DFT results

Compound & Space group & Case & Method & Result & experimental value \\
\hline
CoAgSn2 intermetallic & No. 31 & on the lattice of CoAgGe2 & PBEsol & calculated band-gap energy 0.00 eV & - \\
B2 IrAl & No. 221 & at 4 GPa & PBE & a-axis length 2.999 Å; density 13.49 g/cc; average nearest-neighbor distance 2.597 Å; smallest first-neighbour distance of iridium 2.597 Å; longest Ir–neighbour distance in the first coordination sphere 2.597 Å; volumetric change -1.653 % & IrAl (Pm-3m) at ambient pressure: a = 2.988 Å (polycrystal, X-ray diffraction); IrAl (Pm-3m) at ambient pressure: density = 13.709 g/cm³ (X-ray) \\
BaSrHfTiO6 & No. 47 & -1% uniaxial strain along [001] & AM05+U & average volume per atom 13.2 A^3/atom & - \\
PbGeSi4 & No. 44 & - & PET-MAD-S 1.6 (machine-learned potential) & bulk modulus B 69 GPa & - \\
TiV4Si3 (titanium vanadium silicide) & No. 140 & +1.5% biaxial strain in the (001) plane & PBE & calculated band-gap energy 0.00 eV & - \\
Cs6CuAgO2 (cesium copper silver oxide) & No. 187 & - & r2SCAN & calculated minimum direct band gap 1.706 eV & - \\
wurtzite BN & - & +3% uniaxial strain along [0001] & PBEsol+D3(BJ) & hole effective mass m_h* harmonically averaged over directions 0.684 m0; strain energy 15.89 meV/atom; uniaxial stress (tension positive) 28.86 GPa & - \\
CdZnSeTe & No. 160 & +1% uniaxial strain along [1-100] & PET-MAD-S 1.6 (machine-learned potential) & average volume per atom 28.8 A^3/atom & - \\
rhombohedral GeTe & - & +1.5% uniaxial strain along [11-20], other dimensions held & LDA & strain energy 1.948 meV/atom; uniaxial stress (tension positive) 1.585 GPa & - \\
TaP (tantalum phosphide) & No. 225 & - & MS2 & average DOS within approximately ±0.2 eV of the Fermi level 0.664 states/eV per atom; mean Fermi velocity ⟨v_F⟩ 7.403 10⁵ m/s & - \\
In2GaAlN4 (indium gallium aluminum nitride) & No. 156 & - & RPBE & calculated minimum direct band gap 0.327 eV & - \\
beta-Si3N4 & - & - & HSE06@PBE & calculated band-gap energy 5.79 eV & Si3N4 (amorphous): band gap = 5.0 eV (stoichiometric) \\